DFT results

Q: What does PBEsol give for Rh2LaGe2 (I4/mmm)?
A: The ρ0λ along c is 10.11 10⁻¹⁶ Ω m².

Q: What does SevenNet-l3i5 (machine-learned potential) give for SnZrS4 (Pc)?
A: The G_Hill is 23.16 GPa, the Young's modulus (Voigt–Reuss–Hill average) is 60.45 GPa, the isotropic Poisson ratio (VRH) is 0.305, the speed of sound (longitudinal, polycrystalline) is 4.325 km/s, the vt (polycrystal) is 2.290 km/s and the Debye temperature from elastic constants is 275.4 K.

Task: estimate the r²SCAN result for AuK2SbCl6 (Fm-3m).
Answer: conduction-band effective mass 0.27 m_e

Q: What does r²SCAN give for a sheet of MoS2?
A: The E_vac − EF is 5.98 eV.

Task: estimate the PBE result for TiSi2O6 (C2) (remark: doubtful).
Answer: hole effective mass mh* harmonically averaged over directions 2.646 m_e

Q: What does PBE+D3(BJ) give for Al4Se3S (P3m1) (+1% [11-20] uniaxial strain, lateral dimensions fixed)?
A: The total (electronic + ionic) dielectric constant is 8.4.

Task: estimate the PBEsol result for L10 MnPt (+3% [001] uniaxial strain, lateral dimensions fixed) (remark: doubtful: the run may have ended in a false, metastable or unconverged electronic or spin state).
Answer: mean nearest-neighbor separation 2.717 Å, shortest Mn nearest-neighbour distance 2.717 Å and d_max from Mn to its first coordination shell 2.742 Å

Task: estimate the PET-MAD-S 1.6 (machine-learned potential) result for WZrSi4 (F222) (remark: without LO-TO splitting).
Answer: ω_max(Γ) 443 1/cm

Task: estimate the PBEsol result for Ga5Al3N8 (Cm) (+0.75% uniaxial strain along [001]).
Answer: hole effective mass mh* harmonically averaged over directions 0.548 m_e, strain energy 0.546 meV atom⁻¹ and stress along the uniaxial loading direction (positive for tension) 2.231 GPa

Task: estimate the PBEsol result for rutile HfO2 (P42/mnm).
Answer: mean atomic volume 12.5 Å³/atom
When HfO2 (P21/c) is measured, the volume is 11.53 Å³/atom (diffraction).

Task: estimate the PBE result for Ti3MoRuCo (P4mm) (+1% biaxial strain in the (001) plane).
Answer: lattice parameter a 3.109 Å, length of lattice vector c 9.164 Å, density 7.491 g cm⁻³, mean nearest-neighbor separation 2.663 Å, shortest Mo nearest-neighbour distance 2.689 Å and d_max from Mo to its first coordination shell 2.716 Å

Task: estimate the PBE+U result for VCrO3F (Cmcm).
Answer: mean atomic volume 10.8 Å³/atom

Task: estimate the SevenNet-0 (machine-learned potential) result for a free-standing 2D crystal of scandium chloride (ScCl3).
Answer: in-plane ⟨Y2D⟩ 16.14 N/m

Q: What does revPBE give for Li5As (R32)?
A: The density of states within about 0.2 eV of the Fermi energy is 0.357 states/eV per atom.

Task: estimate the GFN1-xTB (tight binding) result for Si5C3Ge2 (R3m) (under biaxial strain of -0.5% in the (0001) plane).
Answer: density of states within about 0.2 eV of the Fermi energy 0.197 states/eV per atom

Task: estimate the PBE+D3(BJ) result for Pt3SSe5 (P3m1) (+2% biaxial strain in the (0001) plane, other dimensions held).
Answer: density of states within about 0.2 eV of the Fermi energy 0.227 states/eV per atom, strain energy 11.12 meV atom⁻¹ and avg. in-plane stress (+ = tension) 4.693 GPa